Calculated properties

Compound, Symmetry, System, Functional, Remark, Result, experimental value
tungsten digermanide (WGe2), I4/mmm, "(001) face, 8.2 Å thick layer", DFT (PBEsol), -, D(E) averaged from about 0.2 eV below to about 0.2 eV above E_F 0.656 states/eV per atom, -
Pt2Si, I4/mmm, -, rev-vdW-DF2, -, D(E) averaged from about 0.2 eV below to about 0.2 eV above E_F 0.255 states/eV per atom; Fermi-surface average of v_F 10.37 10⁵ m/s, -
ZnSiS3, Cc, -, DFT (PBE), doubtful, directionally averaged hole effective mass (harmonic mean) 1.410 m0, -
Hf3Mo2WC3N3, P31m, -, MACE-MPA-0 (machine-learned potential), -, formation energy per atom -0.56 eV per atom, -
CuZnSTe, R3m, -, r2SCAN meta-GGA, -, a-axis lattice constant 3.860 angstrom; c lattice constant 20.54 angstrom, -
Co4Pd, Immm, -, MACE-MPA-0 (machine-learned potential), -, atomic volume 12.0 Å³ per atom, -
Hf2GeSiO8, I-4, "Ge_Hf[0] (site 2 of 2), simulation box of 24 atoms", HSE06@PBE, -, calculated maximum bandgap in the neighbourhood of the Fermi energy 3.843 eV; calculated electronic gap between occupied and empty levels 3.843 eV, -
Sn3S4TeSe, P3m1, -, PBE+D3, -, atomic volume 25.4 Å³ per atom, -
Co3Au, Pm-3m, "Au_Co[0], simulation box of 32 atoms", DFT (PBEsol), -, average outward breathing displacement of the defect's nearest neighbours 0.085 angstrom; greatest distance moved by any host atom 0.106 angstrom, -
In4As3Sb, Cm, -, r2SCAN meta-GGA, -, a-axis lattice constant 14.45 angstrom; unit cell dimension b 8.778 angstrom; c lattice constant 10.48 angstrom, -
Ca2SbBr, P-6m2, "(11-20) face, 5.3 Å thick layer", HSE06@PBE, -, calculated band gap E_g 2.12 eV, -
Si2CGe, P3m1, "(11-20) face, 3.4 Å thick layer", DFT (PBEsol), -, surface formation energy 0.51 J/m², -
Ga2AlAs2Sb, I-4m2, -, DFT (PBE), doubtful: the gap is so narrow that the bands may be inverted, directionally averaged hole effective mass (harmonic mean) 0.058 m0, -
YGa2, P6/mmm, "(11-20) face, 6.3 Å thick layer", optB88-vdW, -, WF 4.10 eV, -
CoPtAl2, Pmc21, "(010) surface, 10.3 Å film", DFT (PBEsol), -, WF 4.91 eV, -
Hg3S2Te, P3m1, -, SCAN, doubtful: it includes the strain energy of another functional's geometry, formation energy per atom -0.13 eV per atom, -
CdHgSTe, P3m1, "(11-20) surface, 8.7 Å film", DFT (PBE), -, ionization potential (IP) 5.47 eV, -
Ni3Fe, -, "(111) film, about 8 Å thick, with Pt for the outermost Ni", r2SCAN meta-GGA, -, D(E) averaged from about 0.2 eV below to about 0.2 eV above E_F 0.547 states/eV per atom; maximum site-projected spin moment 3.201 Bohr magnetons, -
Ba3In2O5F2, I4/mmm, -, B3LYP, -, calculated maximum bandgap in the neighbourhood of the Fermi energy 3.623 eV; calculated electronic gap between occupied and empty levels 3.623 eV, -
Fe3Co, Cmmm, "(010) face, 4.0 Å thick layer", DFT-LDA, -, net magnetic moment μ 2.45 μ_B/atom, -
tungstyl chloride (WO2Cl2), Pmc2_1, "isolated sheet, 2L", HSE06@PBE, -, calculated lowest direct band-gap energy E_dir 3.333 eV, bulk WO2Cl2 (Cc): band gap 2.8 eV (UV-vis diffuse reflectance)
KFe2As2, I4/mmm, "(101) surface, 7.2 Å film", DFT (PBE), -, avg. NN distance r_NN 2.521 angstrom; vertical distance between the film's topmost and bottommost nuclei 6.263 angstrom; minimum nearest-neighbour distance 2.294 angstrom, -
TaW2Mo, C2/c, "(001) face, 6.8 Å thick layer", DFT (PBEsol), -, avg. NN distance r_NN 2.686 angstrom; vertical distance between the film's topmost and bottommost nuclei 4.585 angstrom; minimum nearest-neighbour distance 2.661 angstrom, -
Cd4TeS3, P-43m, -, TPSS, -, calculated maximum bandgap in the neighbourhood of the Fermi energy 0.878 eV; calculated electronic gap between occupied and empty levels 0.878 eV, -
hafnium titanate (HfTiO4), C2/m, "(100) face, 5.0 Å thick layer", DFT (PBEsol), -, ionization potential (IP) 5.97 eV, -
TiTaSi4, Amm2, "v_Si[0] (site 2 of 4), 30-atom cell, μ_i = μ_i(pure element)", DFT (PBEsol), -, formation energy E_f -0.24 eV, -
InGaAsSb, R3m, "(11-20) face, 4.3 Å thick layer", RPBE, doubtful: it includes the strain energy of another functional's geometry, surface formation energy 0.17 J/m², -
MnCo2, P-3m1, "(0001) surface, 5.9 Å film", DFT-LDA, doubtful, D(E) averaged from about 0.2 eV below to about 0.2 eV above E_F 1.553 states/eV per atom, -
Fe4Ni, I4/m, "(110) face, 4.4 Å thick layer", PET-OMat-S (machine-learned potential), -, surface formation energy 2.56 J/m², -
CoAgAl2, P4mm, -, EAM (force field), -, atomic volume 15.8 Å³ per atom, -
Zr2SnSiO8, P-1, -, HSE06@PBE, -, calculated band gap E_g 4.75 eV, -
CuInPI, R3m, "(11-20) face, 10.3 Å thick layer", DFT (PBEsol), -, ionization potential (IP) 4.72 eV, -